[vdW-DF3-opt2] Pb₂ZrS₅Se (P3m1, trigonal): volume = 24.0 Å3/atom
[LAK] NbAlO₄ (I4̄m2, tetragonal): volume = 11.8 Å3/atom
[PBEsol] GaCo₃Sc₂ (R3̄m, rhombohedral), ε_[11̄00] = +1%, uniaxial: volume = 13.7 Å3/atom
[HSE06] Hf4Fe (I4/m), at 6 GPa: volume = 19.2 Å3/atom
[PBEsol] AlGa3P2Bi2 (C2): volume = 25.2 Å3/atom
[TM] BP (P6₃/mmc, hexagonal): volume = 9.9 Å3/atom [lab value: BP (F-43m): volume 11.68 Å³/atom (diffraction)]
[r²SCAN] Nb₂BaF₆ (P3̄1m, trigonal): volume = 15.1 Å3/atom
[SCAN0] ordered PbSn₀.₅Ge₀.₅P₂ (I4̄, tetragonal): volume = 25.3 Å3/atom
[PET-OMAD-S (machine-learned potential)] Hg₄BeSe₅ (I4̄, tetragonal), -1% (001) biaxial strain: volume = 25.6 Å3/atom
[SCAN+rVV10] BaPt4Ga (F-43m): volume = 18.6 Å3/atom
[MACE-MPA-0 (machine-learned potential)] Sb₂Te₅ (Fdd2, orthorhombic): volume = 43.3 Å3/atom
[PET-OMat-S (machine-learned potential)] SnZnCu₂S₂Te₂ (Fmm2, orthorhombic): volume = 24.7 Å3/atom
[PET-OMAD-S+D3(BJ) (machine-learned potential)] Mg3STe2 (P-3m1), +1% biaxial strain in the (10-10) plane: volume = 22.1 Å3/atom
[SevenNet-0 (machine-learned potential)] CrZr₇ (Cmmm, orthorhombic): volume = 22.1 Å3/atom
[AM05] Y2SiMoO8 (I-4): volume = 11.5 Å3/atom
[PBEsol] Cd₅PbTe₆ (R3, rhombohedral): volume = 35.9 Å3/atom
[PBEsol] NiZn₃Ru₄P₄ (P4̄3m, cubic): volume = 13.7 Å3/atom
[r²SCAN] CuNiZr₄ (P4/mmm, tetragonal): volume = 18.9 Å3/atom
[r²SCAN] TiNbTa₄C₃ (P3m1, trigonal): volume = 13.7 Å3/atom
[HSE06] ordered Mg₀.₂₅Cd₀.₂₅Zn₀.₅Se₀.₅S₀.₅ (C2, monoclinic): volume = 23.6 Å3/atom
[r²SCAN+rVV10] CaY2GeO6 (R-3): volume = 12.4 Å3/atom
[PBEsol] Ga₂CaSe₂Te₂ (Cccm, orthorhombic): volume = 27.5 Å3/atom
[HISS] TlLi₃ (Fm3̄m, cubic), -0.5% (111) biaxial strain: volume = 18.4 Å3/atom [lab value: unstrained TlLi3 (Fm-3m): volume 18.55 Å³/atom (diffraction)]
[HSE06] SrLi₂GeSe₂S₂ (Fmm2, orthorhombic): volume = 22.6 Å3/atom
[BEEF-vdW] ZnBa₂Ge (R3m, rhombohedral): volume = 39.1 Å3/atom
[SOGGA11] CuYBC (P4/nmm, tetragonal): volume = 13.2 Å3/atom
[HSE06] In₂AgLiS₄ (I4̄, tetragonal): volume = 23.8 Å3/atom
[PBEsol] AlScCu₂Se₄ (I4̄2m, tetragonal): volume = 22.3 Å3/atom
[HSE12] Ag₃Pt (Pm3̄m, cubic): volume = 16.8 Å3/atom
[r²SCAN+D3(BJ)] BiSbSTeSe (Cm), +1% biaxial strain in the (100) plane: volume = 29.7 Å3/atom
[optB88-vdW] Zn2Ni3As (R-3m): volume = 13.1 Å3/atom
[rVV10] AlNaP₂SeS₅ (P1, triclinic): volume = 22.0 Å3/atom